First-principles data

A (112̄0)-cut slab of Ta₂AsP (t ≈ 10 Å, outermost As atoms replaced with Sb) was studied in vdW-DF-cx (remark: doubtful: the gap is so narrow that the bands may be crossed or inverted), where its theoretical minimum direct band gap equals 0.100 eV.
Within HSE06@PBE, the wurtzite gallium nitride(101̄0) surface (space group P6₃mc, no. 186) (film 5.5 angstroms in thickness) is found to have a theoretical minimum direct band gap of 3.165 eV. Measurements on bulk GaN (hexagonal, P63mc) find a band gap of 3.4 eV.
Within PBEsol, FeAsCl (space group Pmn2₁, no. 31) is found to have a theoretical minimum direct band gap of 0.444 eV.
the Sc₂GaN₃(001) surface (space group I4/mmm, no. 139) (film 19.7 angstroms in thickness) was studied in HSE06, where its theoretical minimum direct band gap equals 1.391 eV.
zinc blende indium phosphide was studied in HSE06@PBE, where its theoretical minimum direct band gap equals 1.332 eV. Experiment gives it a band gap of 1.42 eV (Varshni fit to 0 K).
the ScCuTe₂(112̄0) surface (space group P3m1, no. 156) (film 8.5 angstroms in thickness) was studied in HSE03, where its theoretical minimum direct band gap equals 1.706 eV.
Within HSE06@PBE, the zinc blende SiGe(110) surface (H-terminated 7.9 Å slab) is found to have a theoretical minimum direct band gap of 1.871 eV.
Within HSEsol, a two-dimensional structure of MoSeTe (space group Pmn2₁, no. 31) (thickness of 2 layers) is found to have a theoretical minimum direct band gap of 0.348 eV.
Within HSE06@PBE, the (11-20) surface of Al2PAs (space group P3m1) (7.9 Å film) is found to have a theoretical minimum direct band gap of 2.520 eV.
Within optB88-vdW, a sheet of BiSbTe3 (space group P2/m) (1 layer) is found to have a theoretical minimum direct band gap of 1.015 eV.
SnGe2SeTe2 (space group P3m1) was studied in LAK, where its theoretical minimum direct band gap equals 0.761 eV.
Within HSE06@PBE, a two-dimensional structure of monoclinic indium monoselenide (thickness of 4 layers) is found to have a theoretical minimum direct band gap of 2.038 eV. Experimentally, bulk InSe (hexagonal layered) has a smallest direct gap of 1.4 eV.
A two-dimensional structure of bismuth telluride (Bi₂Te₃) (space group R3̄m, no. 166) (thickness of 2 layers) was studied in HSE06@PBE, where its theoretical minimum direct band gap equals 0.864 eV. In experiments on bulk Bi2Te3 (R-3m), the smallest direct gap is 0.18 eV.
Within HSE06@PBE, the (001) surface of GeSiO4 (space group P21/c) (9.4 Å film) is found to have a theoretical minimum direct band gap of 4.500 eV.
Within PBE0@PBE, the Cd₂SeTe(112̄0) surface (space group P3m1, no. 156) (film 4.5 angstroms in thickness) is found to have a theoretical minimum direct band gap of 3.594 eV.
A sheet of SnPtS2Se2 (space group P2/m) (2 layers) was studied in HSE06@PBE, where its theoretical minimum direct band gap equals 1.746 eV.